formula & symmetry & case & functional & remark & result & measured \\
\hline
MnMo7 & P4/mmm, tetragonal & -0.8% (100) biaxial strain & SevenNet-l3i5 (machine-learned potential) & - & ΔE vs. the undeformed cell 1.307 meV/atom; average in-plane stress (tensile positive) -1.709 GPa & - \\
Co2PtNi8 & C2/m, monoclinic & - & MACE-MPA-0 (machine-learned potential) & - & bulk modulus 219 GPa & - \\
Sc3Ru2Ga & P4/mmm & -2% biaxial strain in the (001) plane & HSE06 & - & calculated energy band gap 0.00 eV & - \\
hexagonal Mn5Ge3 & P63/mcm, hexagonal & -1.2% (0001) biaxial strain & PBEsol & - & net magnetization 1.51 μB/atom & unstrained Mn5Ge3 (hexagonal Mn5Si3 (D8_8) type, P63/mcm): saturation moment per atom = 1.56 μB (earlier measurement) \\
NbCo6Ti5 & Cmmm, orthorhombic & - & r2SCAN & - & lattice parameter a 4.241 Å; b-axis lattice constant 12.73 Å; c-axis lattice parameter 6.021 Å; crystallographic density Dx 7.005 g/cc; mean nearest-neighbour distance 2.579 Å & - \\
MoAl & Pmma & - & LDA & - & density of states within about 0.2 eV of the Fermi energy 0.545 states/eV per atom; avg. Fermi velocity vF 5.328 10⁵ m/s & - \\
rorisite (CaFCl) & P4/nmm, tetragonal & under biaxial strain of +2.4% in the (001) plane, other dimensions fixed & r2SCAN & without LO-TO splitting & top zone-centre optical mode 331 cm⁻¹ & - \\
InGa2N2Sb & P3m1 & on the lattice of InAl2N2Sb & rev-vdW-DF2 & - & density of states within about 0.2 eV of the Fermi energy 0.199 states/eV per atom & - \\
Sr4PdCuZn2 & P-6 & - & r2SCAN & - & ΔHf -0.31 eV per atom & - \\
Ba5V5O14 & P-3m1, trigonal & at 8 gigapascals & PBEsol & - & density of states within about 0.4 eV of the Fermi energy 0.385 states/eV per atom; spin polarization near the Fermi level 45.29 %; largest on-site spin moment 1.517 μB & - \\
YAu2GaAl & P4/nmm, tetragonal & +0.8% (001) biaxial strain & r2SCAN & - & density of states within about 0.2 eV of the Fermi energy 0.433 states/eV per atom; average in-plane stress (tensile positive) 0.842 GPa & - \\
MnMoO4 (manganese(II) molybdate) & P4/nbm, tetragonal & - & PBEsol & not the ground state & volume per atom 10.8 Å^3/atom & MnMoO4 (C2/m): volume = 14.23 Å³/atom (diffraction) \\
MnCo2Al5 & I4/mmm, tetragonal & - & PBEsol & - & volume per atom 12.7 Å^3/atom & - \\
FePt2Ni & Pmmm & - & HSE06 & - & calculated energy band gap 0.00 eV & - \\
CoAu4Ni2Cu & P4mm, tetragonal & - & HSE06 & doubtful: the cell isn't fully relaxed & calculated energy band gap 0.00 eV & - \\
gamma-titanium monoaluminide & P4/mmm, tetragonal & - & EAM (force field) & without LO-TO splitting & top zone-centre optical mode 288 cm⁻¹ & - \\
Ga3Al5PAs7 & Pm, monoclinic & [001] axis strained uniaxially by +0.8% & PBEsol & - & me* 0.12 mₑ & - \\
monoclinic benzene (C6H6) & P21/c, monoclinic & -1.5% (001) biaxial strain & HSE06+D3 & - & volume per atom 9.4 Å^3/atom & unstrained C6H6 (P21/c): volume = 8.37 Å³/atom (120 K, diffraction) \\
Sr2BiI & R-3m, rhombohedral & - & HSE06 & - & me* 0.19 mₑ & - \\
CdMnOS & Pmmn & spins up-down-up-down & PBEsol & - & density of states within about 0.4 eV of the Fermi energy 0.279 states/eV per atom; largest on-site spin moment 3.925 μB & - \\
Na2ThSb2 & P-3m1 & +0.75% shear strain between [1-100] and [11-20] & r2SCAN & doubtful & me* 0.64 mₑ & - \\
AlAsO4 (aluminum orthoarsenate) & P1, triclinic & - & PBEsol & - & total-energy difference E − E(ordered C2221) 153.3 meV/atom & - \\
ordered MgS0.125Se0.875 & P3m1, trigonal & - & G0W0+BSE & - & n_BSE(589 nm) 2.295 & - \\
HgGa2Te2Se2 & P1, triclinic & - & LDA & - & directionally averaged hole effective mass (harmonic mean) 0.181 mₑ & - \\
Zr3Ga2 & P4/mbm, tetragonal & - & r2SCAN+SOC & - & density of states within about 0.2 eV of the Fermi energy 1.052 states/eV per atom & - \\
Mg2Y6N & Fm-3m, cubic & -1.6% (001) biaxial strain & HSE06 & - & volume per atom 26.4 Å^3/atom & - \\
Ca3Al3Sn2SbO14 & P321, trigonal & - & optB88-vdW & doubtful: it includes the strain energy of another functional's geometry & ΔHf -2.58 eV per atom & - \\
Mn3Fe4HgO12 & C2/m, monoclinic & - & PBE+U & - & ΔHf -1.60 eV per atom & - \\
ordered Ti2Al0.5Ga0.5 & Cmmm, orthorhombic & - & PET-OMat-S (machine-learned potential) & - & lowest zone-center optical phonon frequency (negative if imaginary) 99.36 cm⁻¹ & - \\
GeO2 & P21/c & - & PET-OMAD-S (machine-learned potential) & - & volume per atom 14.2 Å^3/atom & GeO2 (P42/mnm): volume = 9.26 Å³/atom (diffraction) \\
Cd3NbAu4 & P4/mmm, tetragonal & using the Mg3NbAu4 cell parameters & HISS & - & calculated energy band gap 0.00 eV & - \\
TiPtAg2 & P21/m, monoclinic & - & PET-OMat-S (machine-learned potential) & - & bulk modulus 123 GPa & - \\